{"compound": "V2Al3", "space_group": "C2/m", "system": "under uniaxial strain of +2% in the [001] direction", "method": "DFT (r2SCAN)", "remark": "without LO-TO splitting", "maximum zone-center phonon frequency (no LO-TO splitting) [cm^-1]": 371}
{"compound": "ZrFeRhGa", "space_group": "F-43m", "system": "+0.75% equibiaxial strain in (001)", "method": "HSEsol", "remark": "without LO-TO splitting", "maximum zone-center phonon frequency (no LO-TO splitting) [cm^-1]": 257}
{"compound": "Ba2H3Br", "space_group": "P-3m1", "system": "+4.5% [11-20]/[1-100] shear strain", "method": "AM05", "remark": "without LO-TO splitting", "maximum zone-center phonon frequency (no LO-TO splitting) [cm^-1]": 891}
{"compound": "InTaO4", "space_group": "F-43m", "measured": "InTaO4 (P2/c): highest zone-centre phonon 829 cm⁻¹ (powder, Raman scattering)", "method": "DFT (r2SCAN)", "remark": "without LO-TO splitting", "maximum zone-center phonon frequency (no LO-TO splitting) [cm^-1]": 1015}
{"compound": "LaAg4Si2", "space_group": "I4/mmm", "method": "DFT-PBEsol", "remark": "without LO-TO splitting", "maximum zone-center phonon frequency (no LO-TO splitting) [cm^-1]": 234}
{"compound": "BaZrO3", "space_group": "I4/mcm", "system": "+3% equibiaxial strain in (001)", "measured": "unstrained BaZrO3 (cubic perovskite, Pm-3m): highest zone-centre phonon 516 cm⁻¹ (single crystal, infrared reflectivity with Kramers-Kronig analysis)", "method": "DFT (r2SCAN)", "remark": "without LO-TO splitting", "maximum zone-center phonon frequency (no LO-TO splitting) [cm^-1]": 507}
{"compound": "Li2H6PtO6", "space_group": "P-3", "system": "-1.5% biaxial strain in the (0001) plane", "method": "r²SCAN+D3(BJ)", "remark": "without LO-TO splitting", "maximum zone-center phonon frequency (no LO-TO splitting) [cm^-1]": 3573}
{"compound": "rock-salt CdS", "space_group": "Fm-3m", "system": "+1% biaxial strain in (110), no Poisson relaxation", "measured": "CdS (F-43m): highest zone-centre phonon 246 cm⁻¹ (film, 4.1 nm, 100 K, in situ resonant Raman)", "method": "rVV10", "remark": "without LO-TO splitting", "maximum zone-center phonon frequency (no LO-TO splitting) [cm^-1]": 116}
{"compound": "KMg4Bi3", "space_group": "P4/mmm", "method": "PET-MAD-S 1.6+D3(BJ) (machine-learned potential)", "remark": "without LO-TO splitting", "maximum zone-center phonon frequency (no LO-TO splitting) [cm^-1]": 255}
{"compound": "Gd3AlC", "space_group": "Pm-3m", "system": "-2.4% equibiaxial strain in (001)", "method": "hybrid DFT (HSE06)", "remark": "without LO-TO splitting", "maximum zone-center phonon frequency (no LO-TO splitting) [cm^-1]": 298}
{"compound": "Sn4SSeTe2", "space_group": "R3m", "system": "+3.6% biaxial strain in the (11-20) plane, other dimensions held", "method": "DFT (r2SCAN)", "remark": "doubtful: the cells may differ in a second way, such as a distortion that only some of them made, so their differences needn't come from the stated change; without LO-TO splitting", "maximum zone-center phonon frequency (no LO-TO splitting) [cm^-1]": 193}
{"compound": "ZnCd4S2Se3", "space_group": "R3m", "method": "DFT (r2SCAN)", "remark": "without LO-TO splitting", "maximum zone-center phonon frequency (no LO-TO splitting) [cm^-1]": 295}
{"compound": "In2Al5As4Bi3", "space_group": "R3m", "method": "DFT (r2SCAN)", "remark": "without LO-TO splitting", "maximum zone-center phonon frequency (no LO-TO splitting) [cm^-1]": 362}
{"compound": "Zn2GeO4", "space_group": "Cmmm", "measured": "Zn2GeO4 (R-3): highest zone-centre phonon 802 cm⁻¹ (micro-Raman)", "method": "MACE-MPA-0 (machine-learned potential)", "remark": "without LO-TO splitting", "maximum zone-center phonon frequency (no LO-TO splitting) [cm^-1]": 671}
{"compound": "Cs2PbCl2At2", "space_group": "I4/mmm", "system": "at a pressure of 1.5 GPa", "method": "DFT-PBEsol", "remark": "without LO-TO splitting", "maximum zone-center phonon frequency (no LO-TO splitting) [cm^-1]": 174}
{"compound": "MgSc3Co2", "space_group": "P4/mmm", "method": "DFT (r2SCAN)", "remark": "without LO-TO splitting", "maximum zone-center phonon frequency (no LO-TO splitting) [cm^-1]": 289}
{"compound": "GaB2", "space_group": "P6/mmm", "system": "lattice parameters set to AlB2 values", "method": "DFT (r2SCAN)", "remark": "without LO-TO splitting", "maximum zone-center phonon frequency (no LO-TO splitting) [cm^-1]": 968}
{"compound": "Pb2SnSSe2", "space_group": "P-3m1", "method": "PET-OMat-S (machine-learned potential)", "remark": "without LO-TO splitting", "maximum zone-center phonon frequency (no LO-TO splitting) [cm^-1]": 189}
{"compound": "H5NI2", "space_group": "Imm2", "method": "DFT (LDA)", "remark": "without LO-TO splitting", "maximum zone-center phonon frequency (no LO-TO splitting) [cm^-1]": 3043}
{"compound": "Cu2Al", "space_group": "C2/m", "system": "on the lattice of Ag2Al", "method": "EAM (force field)", "remark": "without LO-TO splitting", "maximum zone-center phonon frequency (no LO-TO splitting) [cm^-1]": 162}
{"compound": "YRh", "space_group": "P63/mmc", "method": "DFT-PBEsol", "remark": "without LO-TO splitting", "maximum zone-center phonon frequency (no LO-TO splitting) [cm^-1]": 189}
{"compound": "PbMg4SeTe4", "space_group": "I4/mmm", "system": "at 4 GPa", "method": "DFT (r2SCAN)", "remark": "without LO-TO splitting", "maximum zone-center phonon frequency (no LO-TO splitting) [cm^-1]": 242}
{"compound": "HfRu2Cd", "space_group": "P4/mmm", "method": "hybrid DFT (HSE06)", "remark": "without LO-TO splitting", "maximum zone-center phonon frequency (no LO-TO splitting) [cm^-1]": 235}
{"compound": "LaTeBr", "space_group": "P4/nmm", "method": "PET-OMAD-S (machine-learned potential)", "remark": "without LO-TO splitting", "maximum zone-center phonon frequency (no LO-TO splitting) [cm^-1]": 152}
{"compound": "Ca2WO5", "space_group": "C2", "method": "DFT-PBEsol", "remark": "without LO-TO splitting", "maximum zone-center phonon frequency (no LO-TO splitting) [cm^-1]": 815}
{"compound": "SrCu2F6", "space_group": "P-31m", "method": "DFT (r2SCAN)", "remark": "doubtful: the result may have an error that comes from the set-up or the analysis; without LO-TO splitting", "maximum zone-center phonon frequency (no LO-TO splitting) [cm^-1]": 456}
{"compound": "InSBr", "space_group": "Pmn21", "method": "r²SCAN+D3(BJ)", "remark": "without LO-TO splitting", "maximum zone-center phonon frequency (no LO-TO splitting) [cm^-1]": 315}
{"compound": "rhombohedral BaTiO3", "measured": "highest zone-centre phonon 522 cm⁻¹ (single crystal, Raman scattering)", "method": "SevenNet-0 (machine-learned potential)", "remark": "without LO-TO splitting", "maximum zone-center phonon frequency (no LO-TO splitting) [cm^-1]": 534}
{"compound": "KInO2", "space_group": "P63/mmc", "method": "r²SCAN+D3(BJ)-ATM", "remark": "without LO-TO splitting", "maximum zone-center phonon frequency (no LO-TO splitting) [cm^-1]": 520}
{"compound": "Ge2N2O", "space_group": "Cmc21", "system": "under uniaxial strain of +1% in the [010] direction", "method": "DFT-PBEsol", "remark": "without LO-TO splitting", "maximum zone-center phonon frequency (no LO-TO splitting) [cm^-1]": 882}
{"compound": "YRuIr", "space_group": "Imma", "system": "+3% equibiaxial strain in (001)", "method": "PET-OMAD-S (machine-learned potential)", "remark": "without LO-TO splitting", "maximum zone-center phonon frequency (no LO-TO splitting) [cm^-1]": 230}
{"compound": "Sc2NO", "space_group": "R-3m", "method": "DFT-PBEsol", "remark": "without LO-TO splitting", "maximum zone-center phonon frequency (no LO-TO splitting) [cm^-1]": 544}